V2MoO8 in P1 by r²SCAN+rVV10 → volume 16 Å³/atom [observed: V2MoO8 (Cmm2): volume = 13.18 Å³/atom (diffraction)]